DFT results

We ran r2SCAN on rhombohedral SnGe in R3̄m (biaxially strained by +3% in the (0001) plane) and found that its unit-cell parameter a is 4.463 Å, its unit-cell edge length c is 21.18 Å, its density ρ is 5.218 g cm⁻³, its mean nearest-neighbour (NN) spacing is 2.657 Å, its shortest Sn–X distance (X in the first shell) is 2.657 Å and its longest Sn bond length in the first coordination shell is 2.787 Å.

We ran PBE on pyrochlore cadmium pyroniobate and found that its heat of formation is -2.11 eV/atom.

We ran r2SCAN on cubic PbRuO₃ in Pm3̄m (at 7.5 gigapascals) and found that its DOS at E_F is 0.267 states/eV per atom, its spin polarisation near the Fermi level is -48.94 % and its highest spin moment of any atom is 1.128 μ_B.

When Mo3CrCN3 in Pm (at 1.5 GPa) is calculated with PBEsol, the longest Mo bond length in the first coordination shell is 2.179 Å and the volume change is -0.394 %.

We ran PET-OMat-S (machine-learned potential) on monoclinic HfTi₃Si₃Ge in Pm and found that its volume is 15.8 Å³/atom.

We ran PBE on cubic tetracobalt nitride (Co₄N) in P4̄3m and found that its magnetization M is 0.73 μB/atom.

When tetragonal BaZrO₂Se in P4/mmm is calculated with LDA, the calculated direct gap E_g,dir is 1.905 eV.

We ran HSE06@PBE on H4MgZnO4 in C2/m (+1.5% uniaxial strain along [010]) and found that its calculated direct gap E_g,dir is 5.369 eV.

When tetragonal In₂AlAs₃ in I4̄m2 is calculated with PBEsol, the density ρ is 5.069 g cm⁻³, the mean nearest-neighbour (NN) spacing is 2.552 Å, the unit-cell parameter a is 4.205 Å, the unit-cell edge length c is 17.84 Å and the average distance from the As site to its 4 nearest neighbors is 2.576 Å.

When Li5Cl4Br in I4/mmm (at 12 GPa) is calculated with PET-OMAD-S (machine-learned potential) (remark: without LO-TO splitting), the top zone-centre optical mode is 468 cm-1. Experimentally, LiBr0.2Cl0.8 (alloy, Fm-3m) has a highest zone-centre phonon of 189 cm⁻¹ (film, 295 K, far-infrared transmission minimum).

We ran r2SCAN on NiAs-type chromium antimonide (relaxed from Pnma) (remark: doubtful: it includes the strain energy of another functional's geometry) and found that its heat of formation is -0.10 eV/atom. Measurements on it find a formation enthalpy of -6 kJ/mol, or -0.031 eV per atom (give or take 0.028, at 298 K, by direct synthesis calorimetry).

When tetragonal LaFePtGe₂ in I4̄m2 is calculated with PBE, the unit-cell parameter a is 4.322 Å, the unit-cell edge length c is 10.24 Å, the density ρ is 9.286 g cm⁻³, the mean nearest-neighbour (NN) spacing is 2.660 Å, the shortest Ge–X distance (X in the first shell) is 2.493 Å and the longest Ge bond length in the first coordination shell is 2.637 Å.

When wurtzite indium antimonide in P6₃mc (uniaxially strained by +1.6% along [11̄00]) is calculated with PBE+D3, the E_strain is 1.470 meV per atom and the uniaxial stress σ (positive in tension) is 0.850 GPa.

When trigonal PbNbCSn in P3m1 is calculated with rev-vdW-DF2, the volume is 21.9 Å³/atom.

We ran revPBE+D3 on wurtzite CdSe in P63mc and found that its heat of formation is -0.62 eV/atom. In the lab, CdSe (P63mc) shows a formation enthalpy of -144.4 kJ/mol (298 K, third-law analysis of optical vapour pressures and published emf data).

We ran rigid-ion Morse (force field) on MgZn3O4 in R3m (-3% uniaxial strain along [1-100]) and found that its volume is 11.7 Å³/atom.

When hexagonal boron nitride (at 1 gigapascals) is calculated with GW (G₀W₀@PBE), the calculated direct gap E_g,dir is 4.808 eV. In experiments on BN (hexagonal (layered), P63/mmc), the smallest direct gap is 6.42 eV (film, 300 K, photocurrent excitation spectroscopy).

When monoclinic VMo₃C₂ in Pc (biaxially strained by -1% in the (001) plane) is calculated with PET-OMAD-S (machine-learned potential), the E_strain is 3.627 meV per atom and the mean in-plane stress σ_∥ (positive = tensile) is -5.006 GPa.

When hexagonal ScIn₃C₃ in P6₃/mmc is calculated with PBE, the modulus of rigidity (Hill average) is 67.18 GPa, the E_Hill is 167.8 GPa, the elastic tensor component C11 is 234.2 GPa, the elastic tensor component C12 is 103.0 GPa and the elastic tensor component C13 is 51.53 GPa.

When tetragonal CoNi₂Al₃ in P4/mmm ([100]–[001] shear strain: +2.25%) is calculated with PBE, the near-Fermi-level density of states (DOS, window half-width ≈ 0.2 eV) is 0.475 states/eV per atom, the E_strain is 2.532 meV per atom and the τ is 3.003 GPa.

We ran PBE on zinc-blende BP in F-43m (+2.4% biaxial strain in the (001) plane, other dimensions held) and found that its static k value is 9.3. Experiment gives unstrained BP (zincblende, F-43m) a static permittivity of 11 (300 K).

We ran PET-MAD-S 1.6 (machine-learned potential) on trigonal NbMoCN in P3m1 and found that its elastic tensor component C44 is 223.7 GPa.

When rhombohedral TiTaC₂ in R3m (biaxially strained by +1% in the (0001) plane) is calculated with PBE, the (0001) out-of-plane strain is -0.942 %.

We ran BLYP on cubic HfNbC₂ in Fd3̄m and found that its calculated band gap E_g is 0.00 eV.